Simulation summary

| Formula | Symmetry | Theory | Mean atomic volume [Å^3/atom] | experiment |
|---|---|---|---|---|
| ThGe(PO4)2 | P-1 | r²SCAN | 12.8 | - |
| PbZrW2S6 | P6_3/m | r²SCAN | 21.8 | - |
| BaAu2 | P6/mmm | GGA-PBE | 29.1 | volume 27.44 Å³/atom (diffraction) |
| YAg | Pm-3m | r²SCAN | 23.8 | volume 23.70 Å³/atom (diffraction) |
| HfMo2Ga4 | I4/mmm | r²SCAN | 15.9 | - |
| Sn17BSe35F | Cm | r²SCAN+rVV10 | 26.1 | - |
| AlAsO4 | Cmmm | r²SCAN | 8.9 | AlAsO4 (P3121): volume 13.63 Å³/atom (293 K, diffraction) |
| BaLaAl4 | P-3m1 | r²SCAN | 24.2 | - |